Formula, Space group, Theory, Average volume per atom [Å³ per atom], expt.
1T-vanadium(IV) selenide, "P-3m1, #164", HSEsol, 20.6, -
RbBO2, R-3c, DFT (PBE), 17.1, "volume 16.12 Å³/atom (293 K, diffraction)"
NaCl-type ytterbium(II) selenide, -, r²SCAN+D4, 24.4, volume 26.09 Å³/atom (diffraction)
niobium tin carbide MAX phase, "P6₃/mmc, #194", BLYP, 16.8, -
B1 lithium chloride, -, MS2, 16.4, volume 17.00 Å³/atom (diffraction)
claudetite (arsenious oxide), "P2₁/c, #14", "PET-OMATPES (a learned potential that was trained on r²SCAN), at its own relaxed structure and not DFT's", 15.9, volume 16.56 Å³/atom (diffraction)
α-selenious anhydride, -, RPBE, 20.3, "volume 14.65 Å³/atom (173 K, diffraction)"
osmium tetraoxide, "C2/c, #15", HSE06 hybrid DFT, 20.9, OsO4 (C2): volume 16.43 Å³/atom (diffraction)
hexagonal Na3Sb, P63/mmc, DFT-LDA, 27.2, volume 29.48 Å³/atom (diffraction)
Cd₄As₂Br₃, "Pa-3, #205", r²SCAN-L, 29.2, "volume 27.95 Å³/atom (150 K, diffraction)"
hcp hafnium metal, "P6₃/mmc, #194", HSE06 hybrid DFT, 22.8, volume 22.38 Å³/atom (diffraction)
AuBe5-type ZrNi₅, "F-43m, #216", HSE06 hybrid DFT, 12.4, -
rubidium iron molybdate, "P-3m1, #164", revPBE, 20.2, -
hcp elemental erbium, -, r²SCAN+rVV10, 30.5, volume 30.64 Å³/atom (diffraction)
α-trilithium borate, -, BLYP, 9.1, volume 8.74 Å³/atom (diffraction)
antifluorite sodium monoxide, -, DFT (PBE), 14.6, volume 14.25 Å³/atom (diffraction)
spinel FeV₂O₄, -, HSE06 hybrid DFT, 10.8, volume 10.79 Å³/atom (diffraction)
orthorhombic beryllium silicon nitride, -, vdW-DF-cx, 8.4, volume 8.36 Å³/atom (diffraction)
α-anhydrous beryllium sulfate, -, HSE06 hybrid DFT, 12.0, volume 11.59 Å³/atom (diffraction)
tantalum nickel sulfide, "Cmcm, #63", DFT-LDA, 18.5, -
Mn3Al2Si3O12, Ia-3d, "r²SCAN+U, at 300 K with vibrations", 9.9, "volume 9.79 Å³/atom (261 K, diffraction)"
Ca4PrO(BO3)3, Cm, BLYP, 13.5, "volume 13.05 Å³/atom (296 K, diffraction)"
La₅Ge₃, "P6₃/mcm, #193", rVV10, 31.1, -
Cs₂Cd₃Te₄, "Ibam, #72", r2SCAN meta-GGA, 39.6, volume 37.08 Å³/atom (diffraction)